First-principles data

At the r²SCAN+rVV10 level, InAuB2C2 [P-3m1, trigonal] (remark: doubtful: it relaxed to a cell whose proportions differ from the given one's by over 8%) shows a heat of formation of 0.42 eV/atom. At the PBEsol level, Y2Sc3In2N7 [R3m, rhombohedral] shows a heat of formation of -1.35 eV/atom. According to r2SCAN, In4BP3Sb2 [R3m, rhombohedral] (remark: doubtful: it includes the strain energy of another functional's geometry) has a heat of formation of 0.10 eV/atom. According to PBE+D3(BJ), Al4SeS3 [P-6m2, hexagonal] has a heat of formation of -0.85 eV/atom. Measurements on CdTe (zincblende, F-43m) find a formation enthalpy of -22.1 kcal/mol. According to PBE+D3(BJ), CdTe [P3m1, trigonal] has a heat of formation of -0.04 eV/atom. At the PBE level, NaPb2O6I [Fm-3m, cubic] shows a heat of formation of -0.95 eV/atom. According to PBE, VPBr [P-6m2] (remark: doubtful: it includes the strain energy of another functional's geometry) has a heat of formation of -0.21 eV/atom. At the PET-MAD-S 1.6 (machine-learned potential) level, ZnPb [P-6m2, hexagonal] shows a heat of formation of 0.22 eV/atom. In the lab, ZnS (F-43m) shows a formation enthalpy of -206.1 kJ/mol. At the PBEsol level, rock salt ZnS [Fm-3m, cubic] shows a heat of formation of -0.55 eV/atom. In the lab, TiCu (P4/nmm) shows a formation enthalpy of -22.25 kJ/mol (calorimetry). According to r2SCAN, gamma-TiCu [P4/nmm, tetragonal] (remark: doubtful: it includes the strain energy of another functional's geometry) has a heat of formation of -0.14 eV/atom. At the LDA level, InGaAlSb3 [Imm2, orthorhombic] shows a heat of formation of -0.14 eV/atom. At the PBEsol level, CaIn2Se4 [I-4] shows a heat of formation of -0.87 eV/atom. At the PBEsol level, LaAuCoGe2 [I-4m2, tetragonal] shows a heat of formation of -0.55 eV/atom. According to MACE-MPA-0 (machine-learned potential), a two-dimensional crystal of BiSb3Se3Te3 has a heat of formation of -0.23 eV/atom. At the PBE level, Ta4GeC3 [P-43m] shows a heat of formation of 0.11 eV/atom. According to PBEsol, ZrPtSi [F-43m, cubic] has a heat of formation of -1.06 eV/atom. At the MACE-MPA-0 (machine-learned potential) level, CdSnO2 [P21/m, monoclinic] (remark: doubtful: it includes the strain energy of another functional's geometry) shows a heat of formation of -1.23 eV/atom. According to SevenNet-0 (machine-learned potential), SbNbO4 [P4/mmm, tetragonal] has a heat of formation of -1.79 eV/atom. In the lab, BaTiO3 (P4mm) shows a formation enthalpy of -1659.8 kJ/mol (298 K). According to PBE, BaTiO3 [Amm2] has a heat of formation of -3.10 eV/atom. At the r2SCAN level, TaSi4C5 [P3m1, trigonal] (remark: doubtful: it includes the strain energy of another functional's geometry) shows a heat of formation of -0.20 eV/atom. At the PBE level, Sr2NI [R-3m, rhombohedral] shows a heat of formation of -1.14 eV/atom. According to SevenNet-l3i5 (machine-learned potential), Ba2BiPbS6 [C2/m, monoclinic] has a heat of formation of -0.88 eV/atom. At the PBE level, NbCrCN [P3m1] shows a heat of formation of -0.45 eV/atom. At the PBEsol level, TiNbCGe [R3m, rhombohedral] shows a heat of formation of -0.68 eV/atom. At the rSCAN level, LaRhGa3 [I4mm, tetragonal] (remark: doubtful: it includes the strain energy of another functional's geometry) shows a heat of formation of -0.77 eV/atom. At the PET-MAD-S 1.6 (machine-learned potential) level, Ge2SSe3 [C2, monoclinic] shows a heat of formation of -0.34 eV/atom. According to PBE+U, K2FeAs2O7 [P-421m, tetragonal] has a heat of formation of -1.94 eV/atom. According to optB88-vdW, WMoSi4 [Cmme, orthorhombic] has a heat of formation of -0.26 eV/atom. At the LDA level, GeSnSTe [P4/mmm] shows a heat of formation of -0.18 eV/atom. At the PBEsol level, Li3NbS4 [P-43m, cubic] shows a heat of formation of -1.13 eV/atom. According to LDA, K2TaNbO6 [R3m, rhombohedral] (remark: doubtful: it includes the strain energy of another functional's geometry) has a heat of formation of -2.96 eV/atom. At the PBE level, NbW2SiGe5 [Cm, monoclinic] (remark: doubtful: it includes the strain energy of another functional's geometry) shows a heat of formation of -0.08 eV/atom.